First-principles data

formula, space group, system, experiment, method, result
Pb₂GeSn, R3̄m, -, -, rev-vdW-DF2, cell volume per atom 36.9 Å³ per atom
Hf₄Zr intermetallic, I4/m, on the lattice of Sc4Zr, -, DFT-r2SCAN, basal-plane ρe-ph at 300 K 63.02 μΩ cm; 300 K lattice-scattering resistivity along c 78.98 μΩ cm; electron-phonon coupling strength λ 1.195; electron mean free path at 300 K 1.767 nm
Sn2Pb3Si3, Cmm2, -, -, DFT-HSE06, θD^el 216.5 K
MgCd₂Se₃ (magnesium cadmium selenide), P6₃mc, -, -, ωB97X, calculated energy band gap 6.25 eV
pyrite FeS₂, -, at 15 GPa, "FeS2 (Pa-3) at ambient pressure: volume 13.25 Å³/atom (295 K, diffraction)", PET-MAD-S 1.6 (machine-learned potential), cell volume per atom 12.1 Å³ per atom
ZnAg₃ intermetallic, Pm3̄m, -, -, DFT-r2SCAN, cell volume per atom 16.5 Å³ per atom
GaAl₅N₅P, P3m1, +2% biaxial strain in the (0001) plane, -, DFT-r2SCAN, calculated energy band gap 0.00 eV
K₄HgSb₂ (potassium mercury antimonide), R3̄m, -, -, DFT-HSE06, calculated energy band gap 1.45 eV